Formula, Space group, Case, Theory, Remark, Result, lab value
SnMg3Li2Te2, R-3m, -, r2SCAN, -, formation energy per atom -0.73 eV per atom, -
Li7N2F, P63mc, -, r2SCAN, -, average volume per atom 9.7 A^3/atom, -
Ba2BC3N3, P-1, -, r2SCAN, -, average volume per atom 16.2 A^3/atom, -
TlSe-type InKS2, I4/mcm, -, "a Pourbaix diagram (r2SCAN, with tabulated energies of ions and oxides)", -, "max. dissolved or volatilized atom fraction (O and H not counted, pH 7, E = −0.7 to 0.7 V) 75 %; volume of O-bearing solid corrosion products normalised to the parent volume where the parent is least stable in the −0.7 to 0.7 V window at pH 7 0.6; max. ΔG_pbx (pH 7, −0.7 to 0.7 V) 2.10 eV per atom", -
orthorhombic NaClO4, Cmcm, -, HSE06, -, calculated lowest direct bandgap 7.85 eV, -
Mn2CaF6, Immm, -, HSE06, -, calculated lowest direct bandgap 5.87 eV, -
ScRhSi, P-62m, -, r2SCAN, -, formation energy per atom -1.14 eV per atom, -
BiCs5O5, Cm, -, r2SCAN, -, density 5.56 g/cm^3; signed distance to the hull of all other phases (positive above) 36 meV/atom; atomisation energy per atom 3.13 eV per atom, -
TiFe2NaO6, C2, -, r2SCAN, the magnetic order is undecided, maximum on-site magnetic moment 3.87 μB; saturation magnetization 0.65 T; energy change from FM to the most stable non-FM ordering 0.0 meV per magnetic atom, -
Fe3Pt, Pm-3n, -, r2SCAN, -, magnetic moment per atom 2.33 μ_B/atom, "Fe3Pt (Cu3Au type, Pm-3m): saturation moment per atom 2.24 μB (0 K, ordered state)"
Ga3NiTa5, P63/mcm, -, r2SCAN+rVV10, -, average volume per atom 15.8 A^3/atom, -
NbRhCa2O6, P21/m, start: r²SCAN, G0W0@r2SCAN, -, smallest direct quasiparticle gap from G0W0 on top of r2SCAN 1.71 eV; offset of the smallest direct gap above the band gap in G0W0 starting from r2SCAN 0.02 eV, -